Na3AsSO3·7H2O (P21): theory against experiment

Volume
- calculated, DFT (r2SCAN): 10.01 Å³/atom
- expt.: 10.14 Å³/atom (diffraction)